First-principles data

LiScSTe (Cc) by hybrid DFT (HSE06) -> computed band gap 2.50 eV
orthorhombic Mg₂PN₃ (Cmc2₁) by MN12-SX -> computed band gap 5.14 eV; vs expt.: band gap = 5.3 eV (powder, N K-edge X-ray emission and absorption spectroscopy)